* Ag₃Te₂ (space group P2), gold substitutional on silver (Au_{Ag}) (10-fold site), 1 of 18 replaced: r2SCAN cell parameter a 4.354 Å, unit cell dimension b 6.660 Å, c lattice constant 4.321 Å, ⟨d⟩ from the doped site to its 10 NNs 2.973 Å, per-atom volume change ΔV/V0 -0.057 %
* Cu4BiP10 (space group R3m), Sn substituting for Bi, 1 in 4: r2SCAN cell parameter a 7.313 Å, c lattice constant 17.77 Å, ⟨d⟩ from the doped site to its 6 NNs 2.783 Å, per-atom volume change ΔV/V0 -0.478 %
* VMo₂ (space group C2/m): r2SCAN cell parameter a 9.274 Å, unit cell dimension b 4.363 Å, c lattice constant 5.343 Å, density 9.093 g/cc, mean nearest-neighbour (NN) spacing 2.649 Å, conventional-cell β 124.9 degrees
* Au₂SiTe₄ (space group I-42m): r2SCAN cell parameter a 5.927 Å, c lattice constant 12.06 Å, density 7.311 g/cc, mean nearest-neighbour (NN) spacing 2.587 Å, minimum distance between any two atoms 2.541 Å
* Ca2ScRh7P3 (space group I-4m2), Y substituting for Ca, 1 in 4: r2SCAN cell parameter a 4.001 Å, c lattice constant 26.17 Å, ⟨d⟩ from the doped site to its 15 NNs 3.064 Å, per-atom volume change ΔV/V0 -0.136 %
* WFe2Ni (space group I-4m2), Mn substituting for W, 1 in 8: PBEsol (remark: doubtful) cell parameter a 3.598 Å, c lattice constant 7.111 Å, ⟨d⟩ from the doped site to its 12 NNs 2.495 Å, per-atom volume change ΔV/V0 -0.932 %
* Ag₂CdSiSe₄ (space group I-42m), zinc substitutional on cadmium (Zn_{Cd}), 1 of 4 replaced: r2SCAN cell parameter a 5.767 Å, c lattice constant 12.19 Å, ⟨d⟩ from the doped site to its 4 NNs 2.538 Å, per-atom volume change ΔV/V0 -1.508 %
* Cd₅CuZnSTe₆ (space group P1), pair in the far arrangement: r2SCAN cell parameter a 7.694 Å, unit cell dimension b 8.807 Å, c lattice constant 14.14 Å, minimum Cu–Cu separation 7.579 Å
* Y₄ScSe₇ (space group Cm), phosphorus substitutional on selenium (P_{Se}) (site 5 of 7), 1 of 21 replaced: r2SCAN cell parameter a 13.16 Å, unit cell dimension b 3.936 Å, c lattice constant 12.06 Å, ⟨d⟩ from the doped site to its 5 NNs 2.803 Å, per-atom volume change ΔV/V0 0.068 %
* Hf2RuSi2 (space group C2/m), Mn substituting for Ru, 1 in 6: r2SCAN cell parameter a 9.888 Å, unit cell dimension b 3.979 Å, c lattice constant 9.427 Å, ⟨d⟩ from the doped site to its 4 NNs 2.311 Å, per-atom volume change ΔV/V0 -0.692 %
* ordered Hf₀.₅Zr₀.₅Zn₂ (space group Immm): r2SCAN cell parameter a 4.269 Å, unit cell dimension b 6.368 Å, c lattice constant 7.397 Å, density 8.774 g/cc, mean nearest-neighbour (NN) spacing 2.613 Å, minimum distance between any two atoms 2.466 Å
* Ba3Sr3AgZn2 (space group P31m), Ga substituting for Zn, 1 in 6: PBEsol cell parameter a 8.636 Å, c lattice constant 5.247 Å, ⟨d⟩ from the doped site to its 9 NNs 3.519 Å, per-atom volume change ΔV/V0 -0.198 %
* zinc blende ZnS (space group F-43m), germanium substitutional on zinc (Ge_{Zn}), 1 of 16 replaced: r2SCAN cell parameter a 5.431 Å, ⟨d⟩ from the doped site to its 4 NNs 2.575 Å, per-atom volume change ΔV/V0 2.339 %
* LaNi₂Si₂ (space group P4/nmm): r2SCAN cell parameter a 4.071 Å, c lattice constant 9.704 Å, density 6.452 g/cc, mean nearest-neighbour (NN) spacing 2.508 Å, minimum distance between any two atoms 2.351 Å
* ordered Ga₀.₆₂₅Al₀.₃₇₅N (space group R3m): PBEsol cell parameter a 3.149 Å, c lattice constant 61.72 Å
* Ca₂CuGa₃Al₄ (space group C222): r2SCAN cell parameter a 5.907 Å, unit cell dimension b 5.913 Å, c lattice constant 11.01 Å
* LaCuS₂ (space group P2₁/c), antimony substitutional on sulfur (Sb_{S}) (3-fold site), 1 of 16 replaced: r2SCAN cell parameter a 6.564 Å, unit cell dimension b 7.478 Å, c lattice constant 7.101 Å, ⟨d⟩ from the doped site to its 3 NNs 2.593 Å, per-atom volume change ΔV/V0 4.311 %
* W₃As₅Br (space group Cm), pair in the far arrangement: r2SCAN cell parameter a 10.02 Å, unit cell dimension b 9.977 Å, c lattice constant 7.949 Å, minimum Br–Br separation 3.112 Å
* Pd₂MnTe₄ (space group I4₁/amd): PBEsol cell parameter a 7.837 Å, c lattice constant 11.06 Å
* WMo₂Se₂Te₄ (space group P-6m2), antimony substitutional on tungsten (Sb_{W}), 1 of 4 replaced: r2SCAN+rVV10 cell parameter a 3.521 Å, c lattice constant 21.32 Å, ⟨d⟩ from the doped site to its 6 NNs 2.717 Å, per-atom volume change ΔV/V0 3.094 %
* Ca4Bi2O (space group I4/mmm): r2SCAN cell parameter a 4.734 Å, c lattice constant 16.52 Å [experiment: a = 4.719 Å]
* Cd₂HgS₃ (space group P3m1): r2SCAN cell parameter a 4.176 Å, c lattice constant 10.21 Å, density 5.620 g/cc, mean nearest-neighbour (NN) spacing 2.552 Å, minimum distance between any two atoms 2.549 Å
* CdZn₅S₅Se (space group Cm), phosphorus substitutional on sulfur (P_{S}) (site 1 of 5), 1 of 15 replaced: r2SCAN cell parameter a 6.720 Å, unit cell dimension b 3.879 Å, c lattice constant 19.46 Å, ⟨d⟩ from the doped site to its 4 NNs 2.423 Å, per-atom volume change ΔV/V0 0.003 %
* Bi₆TeO₁₂ (space group R-3), zirconium substitutional on bismuth (Zr_{Bi}), 1 of 12 replaced: HSE06 cell parameter a 10.42 Å, c lattice constant 9.352 Å, ⟨d⟩ from the doped site to its 7 NNs 2.360 Å, per-atom volume change ΔV/V0 -1.008 %
* Y₃RuI₃ (space group P2₁/m): r2SCAN cell parameter a 8.797 Å, unit cell dimension b 4.235 Å, c lattice constant 12.29 Å
* SrNi₄O₈ (space group R-3m), sulfur substitutional on oxygen (S_{O}) (site 2 of 2), 1 of 16 replaced: PBEsol (remark: doubtful: the cells may differ in a second way, such as a distortion that only some of them made, so their differences needn't come from the stated change) cell parameter a 5.676 Å, c lattice constant 17.67 Å, ⟨d⟩ from the doped site to its 3 NNs 2.196 Å, per-atom volume change ΔV/V0 0.894 %
* LuVO4 (space group C2/c), In substituting for V, 1 in 4: HSE06 cell parameter a 5.101 Å, c lattice constant 11.05 Å, ⟨d⟩ from the doped site to its 4 NNs 2.055 Å, per-atom volume change ΔV/V0 5.308 %
* MgAu₂Sn (space group P4/mmm), lithium substitutional on gold (Li_{Au}), 1 of 16 replaced: r2SCAN cell parameter a 3.563 Å, c lattice constant 6.134 Å, ⟨d⟩ from the doped site to its 14 NNs 3.103 Å, per-atom volume change ΔV/V0 -0.026 %
* CdZn5S2Se4 (space group P1), N substituting for Se (site 2 of 4), 1 in 8: PBEsol cell parameter a 3.870 Å, unit cell dimension b 6.802 Å, c lattice constant 10.33 Å, ⟨d⟩ from the doped site to its 4 NNs 1.965 Å, per-atom volume change ΔV/V0 -5.642 %
* Bi2InSb3Te9 (space group P3m1), Zr substituting for Bi (site 1 of 2), 1 in 6: r2SCAN+D3(BJ) cell parameter a 4.319 Å, c lattice constant 30.64 Å, ⟨d⟩ from the doped site to its 6 NNs 2.944 Å, per-atom volume change ΔV/V0 -0.833 %
* Ti₃MnPt₁₂ (space group P4/mmm): PBEsol cell parameter a 3.895 Å, c lattice constant 15.57 Å
* ordered Hf₀.₂₅Zr₀.₇₅Bi (space group Pmmn), scandium substitutional on hafnium (Sc_{Hf}), 1 of 4 replaced: PBEsol cell parameter a 5.599 Å, unit cell dimension b 11.18 Å, c lattice constant 6.267 Å, ⟨d⟩ from the doped site to its 10 NNs 3.196 Å, per-atom volume change ΔV/V0 0.179 %